DFT results

In experiments on CuInSeS (alloy, I-42d), the band gap is 1.2 eV. Within WC, CuInSeS in I2<sub>1</sub>2<sub>1</sub>2<sub>1</sub> (1 + 1 superlattice) is found to have a calculated band gap of 0.00 eV.